First-principles data

With r2SCAN0, we obtain for K4Na2AsBi (P-6m2, hexagonal) a volume per atom of 36 Å³ per atom.

Experiment gives BCl (P42/nmc) at ambient pressure a volume of 22.29 Å³/atom (diffraction). Calculations on BCl (P42/nmc, tetragonal) (at p = 2 GPa) with HSE06+D3 yield a volume per atom of 20 Å³ per atom.

With PBEsol+DMFT, we obtain for Sr2MnO3 (Immm, orthorhombic) a theoretical band gap of 0.2 eV.

Calculations on Ba2MgIn3 (Cm, monoclinic) with DFT-r2SCAN (remark: without LO-TO splitting) yield an ω_max(Γ) of 214 cm-1.

Calculations on ZrTi2SSe5 (P3m1, trigonal) with rVV10 (remark: without LO-TO splitting) yield an ω_max(Γ) of 322 cm-1.

With PBEsol+DMFT, we obtain for Ta2MoW3 (Cmmm) a largest paramagnetic-state d-shell local moment at long times of 0.000 μB, a largest instantaneous d-shell magnetic moment of 1.732 μB and a quasiparticle mass renormalization of 1.012.

Calculations on ZrW2O8 (zirconium tungstate) (P-3m1, trigonal) with PET-OMat-S+D3(BJ) (machine-learned potential) (remark: doubtful: the cell is unstable against strain in DFT) yield a Voigt–Reuss–Hill shear modulus of 7.46 GPa, a polycrystalline Young's modulus (Hill) of 21.01 GPa, an elastic constant C11 of 96.43 GPa, an elastic constant C12 of 64.91 GPa, an elastic constant C13 of 25.27 GPa and an elastic constant C33 of 25.61 GPa.

With r2SCANh, we obtain for NdHI2 (P63/mmc, hexagonal) (+1.5% shear, axes [11-20] and [0001]) a largest on-site spin moment of 2.717 μB.

Calculations on Cu2CdGeTe4 (I-42m, tetragonal) with DFT-PBEsol yield a bulk elastic modulus of 53 GPa.

Calculations on LaMn2O6 (P-31m) with DFT-PBEsol yield an average DOS within approximately ±0.2 eV of the Fermi level of 0.449 states/eV per atom, a near-EF spin polarization of 100 %, a Voigt–Reuss–Hill shear modulus of 49.96 GPa, a polycrystalline Young's modulus (Hill) of 135.4 GPa, an elastic constant C11 of 272.0 GPa and an elastic constant C12 of 138.4 GPa.

With PET-MAD-S 1.6 (machine-learned potential), we obtain for Rb3KTe2 (P-4m2) a volume per atom of 50 Å³ per atom.

Calculations on NaAgLiSb (P63mc) with WC yield a volume per atom of 22 Å³ per atom.

With DD-r2SCANH, we obtain for Sc2InAlN4 (P2/m, monoclinic) a theoretical Eg (direct) of 2.851 eV.

With PET-OMAD-S (machine-learned potential), we obtain for fluorite-type PtSn2 (Fm-3m) (+1% biaxial strain in the (111) plane) a strain energy Es of 0.459 meV atom⁻¹ and a half-trace of the in-plane stress tensor (compression negative) of 0.431 GPa.

With DFT-PBEsol, we obtain for Ru3CuAl4 (P4/mmm, tetragonal) an electron-phonon resistivity at 300 K of 10 uOhm cm.

Measurements on NiAl3 (Pnma) find a band gap of 0 eV (metallic, no gap). Calculations on NiAl3 (Pmmm) with DFT-HSE06 yield a theoretical band gap of 0.0 eV.